Computed values

r2SCAN meta-GGA run on Ta2ScLuO8 (P2) finished: mean distance from the Lu site to its 6 nearest neighbours = 2.217 Å
DFT (PBEsol) run on ZnCd2N2 (I4/mmm), under uniaxial strain of +1.5% in the [110] direction, other dimensions fixed finished: density of states within about 0.2 eV of the Fermi level = 0.097 states/eV per atom, energy relative to the unstrained cell = 1.400 meV/atom, uniaxial stress, positive in tension = 2.108 GPa
DFT (PBEsol) run on ZrHfSi2Se8 (I-4m2) finished: mean electron mass = 0.21 electron masses
SevenNet-0 (machine-learned potential) run on AuCoAs (P-62m) (remark: doubtful: it relaxed to a cell whose proportions differ from the given one's by over 8%) finished: energy of formation = 0.4 eV per atom
optB88-vdW run on bcc Ta, ε_biax = +1.5% in the (110) plane (remark: doubtful) finished: energy relative to the unstrained cell = 6.852 meV/atom
rSCAN run on AlGa2N3 (Imm2) finished: volume = 11 Å³ per atom
GLLB-SC run on InK3F6 (Fm-3m) finished: mean electron mass = 0.77 electron masses
PET-OMat-S (machine-learned potential) run on MnLiF3 (R-3), ε_biax = -1.5% in the (11-20) plane finished: volume = 12 Å³ per atom
DFT (PBE) run on Hf2Li6O7 (C2/c), ε_biax = +3% in the (001) plane finished: lattice constant a = 10.74 Å, lattice constant b = 6.159 Å, lattice constant c = 10.05 Å, density = 5.198 g/cm³, mean distance to the nearest neighbour = 2.039 Å, shortest distance from Li to its first shell of neighbours = 1.978 Å [experiment: Hf2Li6O7 (C2/c): a = 10.416, b = 5.968, c = 10.159 Å (powder X-ray diffraction, on the paper's own axes)]
MACE-MPA-0 (machine-learned potential) run on Cu3AuOS (R3m), with the lattice vectors of AgCu3OS (remark: doubtful: it relaxed to a cell whose proportions differ from the given one's by over 8%) finished: elastic constant C44 = 5.78 GPa, Poisson's ratio (Hill average) = 0.456, longitudinal speed of sound in a polycrystal = 2.779 km/s, transverse speed of sound in a polycrystal = 0.792 km/s, elastic Debye temperature = 103.2 K
PET-OMat-S (machine-learned potential) run on CoIrSi2 (Pmn21) finished: bulk modulus = 196 GPa
DFT (PBEsol) run on Al2GeSiO7 (Cm), -0.75% biaxial strain in the (001) plane finished: longest distance from Si to its first shell of neighbours = 1.693 Å, strain normal to the (001) plane = 0.587 %
SevenNet-l3i5 (machine-learned potential) run on Cu2Ni (Fm-3m) finished: lowest optical phonon at the zone centre (negative if imaginary) = 169.7 cm⁻¹
DFT (PBEsol) run on TiS2 (I-42d), 1 GPa (remark: doubtful) finished: hole mass (harmonic mean over directions) = 1.885 m_e
DFT (PBE) run on paraelectric hexagonal MnYO3, ε_biax = +1% in the (10-10) plane finished: net moment = 0.8 μB per atom [experiment: MnYO3 (hexagonal, P63cm): saturation moment per atom = 0.04 μB (in a saturating field, average per Mn over oxygen-deficient strained film on Al2O3 with coexisting ferromagnetic and antiferromagnetic regions, SQUID magnetometry)]
DFT (PBEsol) run on ordered Zn0.25Hg0.75Se (P-43m) finished: volume = 27 Å³ per atom